With SevenNet-l3i5+D3(BJ) (machine-learned potential), we obtain for the indium nitride InN ((11-20) in-plane biaxial strain of +1%, no out-of-plane cell relaxation) a lowest optical phonon frequency at Γ (imaginary shown as negative) of 84.64 cm-1.

Calculations on Fe13Co3 in P4/mmm (-3% biaxial strain in the (001) plane) with PBE yield a cell parameter a of 5.532 Å, a cell length c of 5.915 Å, a density of 8.283 g/cc, an average nearest-neighbor distance of 2.449 Å, a shortest center-to-vertex distance in the Fe coordination polyhedron of 2.446 Å and a maximum first-shell Fe–neighbour separation r_max of 2.458 Å.

Calculations on GaPO4 in I-4 with r2SCAN yield a bulk modulus B0 of 26 GPa.

With PET-MAD-S 1.6 (machine-learned potential), we obtain for orthorhombic cesium lead tin bromide CsPbSnBr5 in Fmmm an enthalpy of formation of -1.38 eV per atom.

With PET-OMAD-S (machine-learned potential), we obtain for tetragonal cesium lead tin chloride Cs2PbSnCl6 in P4/mmm an enthalpy of formation of -1.51 eV per atom.

With PBE+D3, we obtain for AgBi2 in P6/mmm a computed band gap Eg of 0.00 eV. Measurements on AgBi2 (phase not stated) find a band gap of 0 eV (a metal, no gap).

Calculations on rhombohedral CdSeTeZn in R3m ((0001) in-plane biaxial strain of +1.6%) with PET-MAD-S 1.6 (machine-learned potential) yield a volume per atom of 29.3 Å^3/atom.

With PET-OMAD-S (machine-learned potential), we obtain for L12 Ag3In ((111) in-plane biaxial strain of +1.6%) a lowest optical phonon frequency at Γ (imaginary shown as negative) of 87.38 cm-1.

Calculations on tetragonal hafnium zirconium nitride Hf4ZrN5 in I4/mmm ((001) in-plane biaxial strain of -1%) with LDA yield a DOS within ~0.2 eV of EF of 0.291 states/eV per atom, an E_strain of 5.541 meV/atom and a ⟨σ∥⟩ (tension positive) of -7.933 GPa.

With PBEsol, we obtain for Ge6S3Se2Te in P2/m an enthalpy of formation of -0.19 eV per atom.

With PBEsol, we obtain for an isolated sheet of Sb2SeTe2 (uniaxial strain of +1% parallel to the shortest primitive vector) (remark: doubtful) an electron affinity χ of 4.73 eV.

With PBEsol, we obtain for a sheet of Fe2AsCl a DOS within ~0.2 eV of EF of 0.457 states/eV per atom, a near-EF spin polarization of 38.36 % and a maximum spin magnetic moment on a single atom of 2.271 μ_B.

With PBE, we obtain for orthorhombic gold tin antimonide AuSn8Sb in C222 ((001) in-plane biaxial strain of +1.5%) a cell parameter a of 6.768 Å, a length of lattice vector b of 12.70 Å, a cell length c of 6.684 Å, a density of 7.334 g/cc, an average nearest-neighbor distance of 2.963 Å and a shortest center-to-vertex distance in the Au coordination polyhedron of 2.939 Å.

Calculations on trigonal Mo3ReS5Se3 in P3m1 (+1.2% uniaxial deformation along [11-20]) with r2SCAN+D3(BJ) yield an avg. transverse strain εT of -0.272 %.

With PBE, we obtain for rhombohedral barium scandium zirconium oxide BaSc2ZrO6 in R32 (remark: doubtful) a hole effective mass (harmonic mean over directions) of 1.023 mₑ.

Calculations on coesite (O2Si) with rigid-ion Morse (force field) yield a volume per atom of 11.6 Å^3/atom. Measurements on it find a volume of 11.45 Å³/atom (diffraction).

Calculations on tetragonal hafnium zirconium oxide HfZr3O8 in I-42m ((001) in-plane biaxial strain of -2.4%) with PBE yield a volume per atom of 11.1 Å^3/atom.

With PBEsol, we obtain for monoclinic hafnium tungsten oxide HfWO5 in Cm a volume per atom of 14.1 Å^3/atom.

With HSE06, we obtain for tetragonal LaNbO4 ((001) in-plane biaxial strain of +1.5%) (remark: doubtful: the step to a band edge, which was taken from another method's bands, may not hold here) a computed band gap Eg of 5.69 eV. Measurements on unstrained LaNbO4 (monoclinic fergusonite, C2/c) find a band gap of 4.35 eV (powder, UV-vis diffuse reflectance).

Calculations on monoclinic intermetallic Mg2HgIn2Pb in Pm with PBEsol yield a cell parameter a of 6.577 Å, a length of lattice vector b of 4.470 Å, a cell length c of 9.805 Å, a density of 7.907 g/cc, an average nearest-neighbor distance of 3.069 Å and a β (conventional cell) of 91.85 °.

With PBE, we obtain for orthorhombic titanium tantalum germanide TiTaGe4 in F222 ((100) in-plane biaxial strain of +1%, no out-of-plane cell relaxation) an average nearest-neighbor distance of 2.669 Å, a shortest center-to-vertex distance in the Ta coordination polyhedron of 2.690 Å and a maximum first-shell Ta–neighbour separation r_max of 2.938 Å.

With SevenNet-l3i5 (machine-learned potential), we obtain for cubic intermetallic Cu2NiAl in Fm-3m a lowest optical phonon frequency at Γ (imaginary shown as negative) of 169.2 cm-1.

With WC, we obtain for rutile-type O2Zr a volume per atom of 12.8 Å^3/atom. As measured, O2Zr (P21/c) has a volume of 11.88 Å³/atom (diffraction).

Calculations on WMoO6 in Pmm2 (+0.5% biaxial strain in the (010) plane) with LDA (remark: doubtful: the gap is so narrow that the bands may be crossed or inverted) yield a computed minimum vertical band gap of 0.653 eV.

With PBE, we obtain for hexagonal tungsten vanadium sulfide WVS4 in P-6m2 a magnetization M of 0.13 μB per atom.

With optB88-vdW, we obtain for cubic NNb (P = 7.5 GPa) a mean Fermi velocity ⟨vF⟩ of 8.601 10⁵ m/s.

Calculations on tetragonal hafnium titanium vanadium nitride HfTiVN3 in I4mm ((001) in-plane biaxial strain of -1%) with PBEsol yield a cell parameter a of 3.001 Å, a cell length c of 12.98 Å, a density of 9.070 g/cc, an average nearest-neighbor distance of 2.054 Å, a shortest center-to-vertex distance in the Ti coordination polyhedron of 1.999 Å and a maximum first-shell Ti–neighbour separation r_max of 2.305 Å.

Calculations on Cs2PdI2F4 in C2/m (-0.5% uniaxial strain along [010]) with PBE (remark: doubtful: the cell may not be fully relaxed) yield a volume per atom of 32.0 Å^3/atom.

Calculations on orthorhombic tin oxide SnO2 in Pbcn (at the lattice parameters of PbO2) with r2SCAN yield a bulk modulus B0 of 89 GPa. As measured, unstrained SnO2 (Pbcn) has a bulk modulus of 199 GPa (powder, X-ray diffraction in a diamond anvil cell).

Calculations on trigonal tungsten molybdenum nitride WMo2N3 in P-3m1 with PBE (remark: doubtful: it includes the strain energy of another functional's geometry) yield an energy relative to the P-6m2 ordering of -2.091 meV/atom.

With LDA, we obtain for orthorhombic intermetallic WRuIrCo in Pmmm a DOS within ~0.2 eV of EF of 0.509 states/eV per atom and a mean Fermi velocity ⟨vF⟩ of 4.899 10⁵ m/s.

Calculations on Ag3Bi2SbSe6 in P-3m1 with r2SCAN yield an enthalpy of formation of -0.28 eV per atom.